B3LYP predicts that NaNO2 [Imm2] (remark: without LO-TO splitting) has a highest phonon wavenumber at q = 0 (without LO–TO splitting) of 1386 cm-1. As measured, it has a highest zone-centre phonon of 1327 cm⁻¹ (powder, Raman). r2SCANh predicts that antimony selenide iodide [Pnma] (remark: without LO-TO splitting) has a highest phonon wavenumber at q = 0 (without LO–TO splitting) of 228 cm-1. In experiments on SbSeI (Pnma), the highest zone-centre phonon is 207 cm⁻¹ (film, Raman). HSEsol gives zero-dimensional perovskite tetracesium lead hexabromide [R-3c] (remark: without LO-TO splitting) a highest phonon wavenumber at q = 0 (without LO–TO splitting) of 125 cm-1. Experimentally, Cs4PbBr6 (R-3c) has a highest zone-centre phonon of 126 cm⁻¹ (film, Raman spectroscopy). r2SCANh gives cadmium(II) telluride (remark: without LO-TO splitting) a highest phonon wavenumber at q = 0 (without LO–TO splitting) of 137 cm-1. Experiment gives CdTe (F-43m) a highest zone-centre phonon of 141 cm⁻¹ (Raman scattering). PET-MAD, harmonic, on a structure that the potential relaxed and DFT didn't predicts that indium monoantimonide (remark: without LO-TO splitting) has a highest phonon wavenumber at q = 0 (without LO–TO splitting) of 175 cm-1. In the lab, it shows a highest zone-centre phonon of 179.6 cm⁻¹ (zincblende, 300 K, polarized micro-Raman). r2SCAN+rVV10 gives cubic nickelous oxide (remark: without LO-TO splitting) a highest phonon wavenumber at q = 0 (without LO–TO splitting) of 396 cm-1. As measured, NiO (Fm-3m) has a highest zone-centre phonon of 399 cm⁻¹ (at room temperature, by infrared reflectivity, on a single crystal). r2SCANh gives B1 rubidium iodide (remark: without LO-TO splitting) a highest phonon wavenumber at q = 0 (without LO–TO splitting) of 74 cm-1. As measured, RbI (Fm-3m) has a highest zone-centre phonon of 76 cm⁻¹ (film, far-infrared transmission). rev-vdW-DF2 gives B1 cadmium monoxide (remark: without LO-TO splitting) a highest phonon wavenumber at q = 0 (without LO–TO splitting) of 250 cm-1. As measured, CdO (Fm-3m) has a highest zone-centre phonon of 262 cm⁻¹ (rocksalt, infrared measurements). DFT (LDA) predicts that cubic BAs [F-43m] (remark: without LO-TO splitting) has a highest phonon wavenumber at q = 0 (without LO–TO splitting) of 701 cm-1. Measurements on it find a highest zone-centre phonon of 698 cm⁻¹ (zinc blende, single crystal, 294 K, Raman spectroscopy). PBE0 gives γ-copper monoiodide [F-43m] (remark: without LO-TO splitting) a highest phonon wavenumber at q = 0 (without LO–TO splitting) of 123 cm-1. In experiments on it, the highest zone-centre phonon is 126 cm⁻¹ (300 K, inelastic neutron scattering). PBEsol, harmonic, on the crystal relaxed again in that predicts that ZrSnS3 [Pnma] (remark: without LO-TO splitting) has a highest phonon wavenumber at q = 0 (without LO–TO splitting) of 331 cm-1. In experiments on it, the highest zone-centre phonon is 331.5 cm⁻¹ (single crystal, 5 K, Raman). r2SCAN, harmonic gives delafossite copper indium oxide [R-3m] (remark: without LO-TO splitting) a highest phonon wavenumber at q = 0 (without LO–TO splitting) of 671 cm-1. As measured, it has a highest zone-centre phonon of 678 cm⁻¹ (3-layer polytype, powder, Raman). BEEF-vdW predicts that disilver tungstate [Pnn2] (remark: without LO-TO splitting) has a highest phonon wavenumber at q = 0 (without LO–TO splitting) of 857 cm-1. As measured, Ag2WO4 (Fd-3m) has a highest zone-centre phonon of 912 cm⁻¹ (powder, micro-Raman). rVV10 predicts that rock-salt KBr [Fm-3m] (remark: without LO-TO splitting) has a highest phonon wavenumber at q = 0 (without LO–TO splitting) of 124 cm-1. As measured, KBr (Fm-3m) has a highest zone-centre phonon of 115 cm⁻¹ (film, far-infrared transmission). revPBE gives YLF (lithium yttrium tetrafluoride) (remark: without LO-TO splitting) a highest phonon wavenumber at q = 0 (without LO–TO splitting) of 418 cm-1. When it is measured, the highest zone-centre phonon is 447 cm⁻¹ (Raman). BEEF-vdW gives monoclinic digallium trisulfide (remark: without LO-TO splitting) a highest phonon wavenumber at q = 0 (without LO–TO splitting) of 379 cm-1. Experimentally, Ga2S3 (Cc) has a highest zone-centre phonon of 411 cm⁻¹ (powder, infrared spectroscopy). MS2 gives arcanite (dipotassium sulfate) (remark: without LO-TO splitting) a highest phonon wavenumber at q = 0 (without LO–TO splitting) of 1155 cm-1. Measurements on it find a highest zone-centre phonon of 1146 cm⁻¹ (powder, Raman). vdW-DF2 predicts that honeycomb lithium iridate (remark: without LO-TO splitting) has a highest phonon wavenumber at q = 0 (without LO–TO splitting) of 613 cm-1. Measurements on Li2IrO3 (C2/m) find a highest zone-centre phonon of 640 cm⁻¹ (powder, micro-Raman). MS2 predicts that alpha-sodium tetrathioantimonate (remark: without LO-TO splitting) has a highest phonon wavenumber at q = 0 (without LO–TO splitting) of 392 cm-1. optB86b-vdW gives B2 thallium monobromide (remark: without LO-TO splitting) a highest phonon wavenumber at q = 0 (without LO–TO splitting) of 44 cm-1. When it is measured, the zone-centre TO phonon is 5.6 meV (CsCl type, 4 K). r2SCAN0 predicts that rock-salt magnesium monosulfide (remark: without LO-TO splitting) has a highest phonon wavenumber at q = 0 (without LO–TO splitting) of 239 cm-1. Experimentally, it has a highest zone-centre phonon of 240 cm⁻¹ (infrared spectroscopy). HSE06+D3 gives caesium hexafluorohafnate [P-3m1] (remark: without LO-TO splitting) a highest phonon wavenumber at q = 0 (without LO–TO splitting) of 587 cm-1. LAK gives 3R-copper(I) gallium oxide (remark: without LO-TO splitting) a highest phonon wavenumber at q = 0 (without LO–TO splitting) of 703 cm-1. As measured, CuGaO2 (R-3m) has a highest zone-centre phonon of 729 cm⁻¹ (rhombohedral delafossite, Raman spectroscopy). vdW-DF-cx gives scheelite-type calcium molybdenum oxide (remark: without LO-TO splitting) a highest phonon wavenumber at q = 0 (without LO–TO splitting) of 871 cm-1. In the lab, it shows a highest zone-centre phonon of 877 cm⁻¹ (Raman spectroscopy). r2SCAN+rVV10 predicts that bismuthinite (Bi2S3) [Pnma] (remark: without LO-TO splitting) has a highest phonon wavenumber at q = 0 (without LO–TO splitting) of 305 cm-1. BEEF-vdW predicts that chalcopyrite zinc tin diphosphide [I-42d] (remark: without LO-TO splitting) has a highest phonon wavenumber at q = 0 (without LO–TO splitting) of 336 cm-1. r2SCAN+D3 predicts that triniobium octabromide [R-3m] (remark: without LO-TO splitting) has a highest phonon wavenumber at q = 0 (without LO–TO splitting) of 308 cm-1. In experiments on Nb3Br8 (R-3m), the highest zone-centre phonon is 310 cm⁻¹ (300 K, polarized Raman scattering). DFT-PBEsol gives honeycomb sodium iridate (remark: without LO-TO splitting) a highest phonon wavenumber at q = 0 (without LO–TO splitting) of 543 cm-1. AM05 predicts that carbon [Fd-3m] (remark: without LO-TO splitting) has a highest phonon wavenumber at q = 0 (without LO–TO splitting) of 1313 cm-1. In the lab, it shows a highest zone-centre phonon of 1332 cm⁻¹ (diamond, single crystal, Raman). DFT-r2SCAN predicts that Li3NiCoMnO6 [C2] (remark: without LO-TO splitting) has a highest phonon wavenumber at q = 0 (without LO–TO splitting) of 609 cm-1. vdW-DF-cx predicts that 1T-titanium(IV) selenide [P-3m1] (remark: without LO-TO splitting) has a highest phonon wavenumber at q = 0 (without LO–TO splitting) of 305 cm-1. DFT-HSE06 gives strontiofluorite (strontium difluoride) (remark: without LO-TO splitting) a highest phonon wavenumber at q = 0 (without LO–TO splitting) of 280 cm-1. Measurements on SrF2 (Fm-3m) find a highest zone-centre phonon of 383 cm⁻¹ (fluorite, 300 K).